With DFT (r2SCAN), we obtain for Al1 Ge3 Y2 (space group Pnma, no. 62) a ΔE_f of -0.71 eV/atom.

Calculations on B14 Na2 Nb3 (space group P6/mmm, no. 191) with DFT (PBE) yield a net magnetic moment μ of 0.00 μB/atom.

Calculations on Au3 K3 Sb2 (space group R3̄m, no. 166) with r2SCAN+rVV10 yield an energy liberated on incorporation of O₂ of 5.47 eV per molecule and a gravimetric O₂ uptake in the first step of 3.2 %.

Calculations on Mn5 O8 (space group C2/m, no. 12) with r2SCAN+U yield a volumetric mass density of 4.86 g/cm3. In experiments on it, the density is 4.85 g/cm³ (monoclinic, 293 K).

Calculations on NaLiMn2O4 (space group C2/m) with r2SCAN+rVV10 yield a net magnetic moment μ of 0.00 μB/atom.

With r2SCAN+U+V (U and V by linear response), we obtain for F6 Li1 V2 (space group R3, no. 146) (element: V) a largest magnetic moment on any atom calculated with r2SCAN+U+V of 2.28 μB.

With r2SCAN+U+rVV10, we obtain for Br6 Cr1 Mn2 (space group Pnnm, no. 58) a volume per atom of 26.3 Å^3/atom.

With DFT (PBE), we obtain for BeAl2SeS3 (space group R-3m) a volumetric mass density of 3.24 g/cm3, a ΔE vs. competing phases of 48 meV atom⁻¹ and a crystal binding energy relative to isolated atoms of 4.17 eV/atom.

With DFT (r2SCAN), we obtain for La2 O4 Yb1 (space group Fd3̄m, no. 227) a volumetric mass density of 6.65 g/cm3 and a crystal binding energy relative to isolated atoms of 6.42 eV/atom.

Calculations on Ni3CoO4 (space group Pm-3m) with DFT (r2SCAN) yield a volumetric mass density of 6.79 g/cm3, a ΔE vs. competing phases of 42 meV atom⁻¹ and a crystal binding energy relative to isolated atoms of 4.89 eV/atom.

With DFT (r2SCAN), we obtain for VW4C5 (space group R-3m) a shear modulus G of 243.6 GPa and an elastic modulus (E) of 601 GPa.

With r2SCAN+U+rVV10, we obtain for 1T-manganese dioxide (space group P3̄m1, no. 164) a largest atom-resolved magnetic moment of 2.70 μB, a saturation magnetization of 1.11 T and an energetic preference for ferromagnetism over the lowest-lying alternative ordering of 1 meV per magnetic atom. In the lab, MnO2 (P42/mnm) shows an ordered moment of 2.34 μB (for Mn).

With DFT (r2SCAN), we obtain for Ca1 In9 Ir2 (space group P6/mmm, no. 191) a volume per atom of 24.1 Å^3/atom.

Calculations on Mg₂Ni₃Si Laves phase with DFT (r2SCAN) yield a net magnetic moment μ of 0.00 μB/atom.

Calculations on Be13 Cu2 Sc3 (space group P6/mmm, no. 191) with DFT (PBE) yield a volumetric mass density of 3.20 g/cm3, a ΔE vs. competing phases of 11 meV atom⁻¹, a crystal binding energy relative to isolated atoms of 3.96 eV/atom and a total DOS at the Fermi energy of 0.36 per eV per atom.

With HSE06 with spin-orbit coupling, we obtain for Ba3 S4 Si1 Te1 (space group Pnma, no. 62) a HSE06 direct–fundamental gap difference including SOC of 0.00 eV and an E_g(HSE06) − E_g(HSE06+SOC) of 0.15 eV.